At the mBJ level, wolframite nickel tungsten oxide shows a magnetic moment per atom of 0.3 μ_B/atom. According to PBEsol, TiVO4 in No. 65 (-3% [001] uniaxial strain, lateral dimensions fixed) has a magnetic moment per atom of 0.2 μ_B/atom. According to PBEsol, iron monoaluminide (FeAl) in No. 221 (under 2.5 GPa pressure) has a magnetic moment per atom of 0.3 μ_B/atom. At the PBE+U level, Ba3ZnCrO6 in No. 167 shows a magnetic moment per atom of 0.0 μ_B/atom. At the LDA level, hexagonal MnPtGa in No. 194 (alternating spin-up and spin-down (10-10) planes) shows a magnetic moment per atom of 0.0 μ_B/atom. As measured, MnPtGa (P63/mmc) has a saturation moment per atom of 1.1 μB (single crystal, 2 K, SQUID-VSM magnetometry). According to PBEsol, Mn3Cd3O8 in No. 12 (+1.5% axial strain in the [010] direction) has a magnetic moment per atom of 0.8 μ_B/atom. According to PBE+U, RbV3F10 in Pmma has a magnetic moment per atom of 0.0 μ_B/atom. According to PBE, Cr3PtB2C in No. 63 has a magnetic moment per atom of 0.0 μ_B/atom. At the PBE+U level, MnSbO3 in No. 12 shows a magnetic moment per atom of 0.8 μ_B/atom. At the PBE level, Sc2VCo5B2 in No. 127 shows a magnetic moment per atom of 0.0 μ_B/atom. At the PW91 level, VMnNi6 in No. 25 shows a magnetic moment per atom of 0.5 μ_B/atom. At the r2SCAN level, an atomically thin sheet of MnFeP2Se6 shows a magnetic moment per atom of 0.9 μ_B/atom. According to PBE, hexagonal iron monoselenide in No. 194 has a magnetic moment per atom of 1.2 μ_B/atom. According to r2SCAN, AgNiGaF6 in P-31c has a magnetic moment per atom of 0.2 μ_B/atom. According to PBE, manganous sulfide (MnS) in No. 166 (-0.8% axial strain in the [0001] direction) has a magnetic moment per atom of 0.0 μ_B/atom. At the WC level, an atomically thin sheet of AgCrP2Se6 (uniaxially strained in-plane by +3.6%, normal to a shortest lattice vector) shows a magnetic moment per atom of 0.3 μ_B/atom. At the PBEsol level, FeRhPdNi in No. 47 shows a magnetic moment per atom of 1.2 μ_B/atom. According to AM05, CdMnS2 in Cm has a magnetic moment per atom of 0.0 μ_B/atom. At the PBE level, Sr3Ru2SnO9 in No. 65 ((001) biaxial strain, ε = -1.5%) shows a magnetic moment per atom of 0.3 μ_B/atom. According to PBEsol, Co2Si in Pnnm (on the lattice of Pd2Si) has a magnetic moment per atom of 0.7 μ_B/atom. At the PBEsol level, iron disilicide (FeSi2) in No. 69 shows a magnetic moment per atom of 0.0 μ_B/atom. According to r2SCAN, YLu3V4O16 in No. 21 has a magnetic moment per atom of 0.0 μ_B/atom. According to PBE, Ti3Co3Si2Ge in No. 174 has a magnetic moment per atom of 0.0 μ_B/atom. At the LAK level, HfWFe2 in No. 123 shows a magnetic moment per atom of 0.6 μ_B/atom.